Task: estimate the r2SCAN result for Ba3CaPd (Cm).
Answer: largest atomic moment 0.06 μB, magnetisation 0.00 T, size of the spin polarisation at Fermi level 0.00 % and lead of parallel spins over the best other order -13 meV per magnetic atom

Task: estimate the r2SCAN result for hexagonal Mn6Si2B (P-62m, no. 189).
Answer: largest atomic moment 3.04 μB, magnetisation 1.91 T, size of the spin polarisation at Fermi level 0.00 % and lead of parallel spins over the best other order 31 meV per magnetic atom

Q: What does r²SCAN+U give for CrVO4-type VPO4?
A: The largest atomic moment is 1.52 μB, the magnetisation is 0.00 T and the lead of parallel spins over the best other order is -22 meV per magnetic atom.
Experimentally, it has an ordered moment of 0.8 μB (for V, at 2 K, by neutron diffraction, on a powder).

Q: What does r²SCAN+U give for Fe4Ta2O9 (Cc)?
A: The largest atomic moment is 3.43 μB, the magnetisation is 0.00 T and the lead of parallel spins over the best other order is -11 meV per magnetic atom.

Q: What does r2SCAN give for Ruddlesden-Popper Sr3Fe2O6 (I4/mmm, no. 139)?
A: The largest atomic moment is 3.57 μB, the magnetisation is 0.00 T and the lead of parallel spins over the best other order is -265 meV per magnetic atom.

Task: estimate the r2SCAN result for tetragonal Ti4ZnBi2 intermetallic (I4/mcm, no. 140).
Answer: largest atomic moment 0.94 μB, magnetisation 0.41 T, size of the spin polarisation at Fermi level 22 % and lead of parallel spins over the best other order 14 meV per magnetic atom

Q: What does r2SCAN give for LiNd2OsO6 (P21/c) (remark: 4f moments left out)?
A: The largest atomic moment is 1.34 μB, the magnetisation is 0.00 T and the lead of parallel spins over the best other order is -20 meV per magnetic atom.

Q: What does r2SCAN give for tetragonal Cd6FeO8 (cadmium iron oxide) (I4/mmm, no. 139) (remark: the magnetic order is undecided)?
A: The largest atomic moment is 3.16 μB, the magnetisation is 0.00 T and the lead of parallel spins over the best other order is 0.0 meV per magnetic atom.

Task: estimate the r2SCAN result for K5Na3Nb5W3O24 (P1) (remark: the magnetic order is undecided).
Answer: largest atomic moment 0.05 μB, magnetisation 0.01 T, size of the spin polarisation at Fermi level 2 % and lead of parallel spins over the best other order 1 meV per magnetic atom

Task: estimate the HSE06 result for KPt4O8 (C2/m).
Answer: largest atomic moment 0.49 μB, magnetisation 0.00 T and lead of parallel spins over the best other order -6 meV per magnetic atom

Task: estimate the r2SCAN result for VFe (Fd-3m).
Answer: largest atomic moment 2.37 μB, magnetisation 0.47 T and size of the spin polarisation at Fermi level 70 %
As measured, VFe (Pm-3m) has an ordered moment of 0.9 μB (for Fe, ordered alloy, sublattice average, slight atomic disorder, neutron diffraction). As measured, VFe (Pm-3m) has a net moment of 0.41 μB/atom (roughly).

Task: estimate the r²SCAN+U result for trigonal LiMnVF6 (lithium manganese vanadium fluoride) (P321, no. 150).
Answer: largest atomic moment 4.25 μB, magnetisation 0.48 T and lead of parallel spins over the best other order -4 meV per magnetic atom

Q: What does r2SCAN give for monoclinic Nd3GdAl4O12 (neodymium gadolinium aluminum oxide) (Pm, no. 6) (remark: 4f moments left out; the magnetic order is undecided)?
A: The largest atomic moment is 6.88 μB, the magnetisation is 0.39 T and the lead of parallel spins over the best other order is 0.0 meV per magnetic atom.

Q: What does r2SCAN give for tetragonal VPd intermetallic (P4/mmm, no. 123)?
A: The largest atomic moment is 1.85 μB, the magnetisation is 0.00 T, the size of the spin polarisation at Fermi level is 0.00 % and the lead of parallel spins over the best other order is -76 meV per magnetic atom.

Q: What does r2SCAN give for orthorhombic GdCoRu intermetallic (Imma, no. 74)?
A: The largest atomic moment is 7.29 μB, the magnetisation is 1.17 T, the size of the spin polarisation at Fermi level is 45 % and the lead of parallel spins over the best other order is -77 meV per magnetic atom.

Q: What does r²SCAN+rVV10 give for monoclinic Na2MnSnS4 (sodium manganese tin sulfide) (P2/m, no. 10)?
A: The largest atomic moment is 4.36 μB, the magnetisation is 0.00 T and the lead of parallel spins over the best other order is -6 meV per magnetic atom.

Task: estimate the r²SCAN+U result for orthorhombic BaCu(PO4)F (P212121, no. 19) (remark: the magnetic order is undecided).
Answer: largest atomic moment 0.76 μB, magnetisation 0.11 T and lead of parallel spins over the best other order 0.0 meV per magnetic atom

Task: estimate the r²SCAN+U result for triclinic GdWO4Br (P-1, no. 2) (remark: the magnetic order is undecided).
Answer: largest atomic moment 6.87 μB, magnetisation 0.00 T and lead of parallel spins over the best other order 0.0 meV per magnetic atom

Task: estimate the r2SCAN result for hexagonal Zr2Fe3Ge (zirconium iron germanide) (P63/mmc, no. 194).
Answer: largest atomic moment 2.34 μB, magnetisation 0.59 T, size of the spin polarisation at Fermi level 29 % and lead of parallel spins over the best other order 9 meV per magnetic atom

Q: What does r2SCAN give for orthorhombic PuRuB4 (plutonium ruthenium boride) (Cmmm, no. 65)?
A: The largest atomic moment is 4.27 μB, the magnetisation is 0.00 T, the size of the spin polarisation at Fermi level is 0.00 % and the lead of parallel spins over the best other order is -46 meV per magnetic atom.

Task: estimate the r2SCAN result for monoclinic Ti2Cr2C3 (titanium chromium carbide) (C2/m, no. 12).
Answer: largest atomic moment 1.11 μB, magnetisation 0.00 T, size of the spin polarisation at Fermi level 0.00 % and lead of parallel spins over the best other order -30 meV per magnetic atom

Task: estimate the r²SCAN+rVV10 result for monoclinic Ba8CuIn2 intermetallic (C2/m, no. 12).
Answer: largest atomic moment 0.06 μB, magnetisation 0.00 T and size of the spin polarisation at Fermi level 0.00 %

Q: What does HSE06 give for monoclinic Cu2AlSe3 (copper aluminum selenide) (Cc, no. 9)?
A: The largest atomic moment is 0.07 μB and the magnetisation is 0.02 T.

Task: estimate the r2SCAN result for rhombohedral Zr2FeCo3 intermetallic (R-3m, no. 166).
Answer: largest atomic moment 2.63 μB, magnetisation 0.71 T, size of the spin polarisation at Fermi level 7 % and lead of parallel spins over the best other order 21 meV per magnetic atom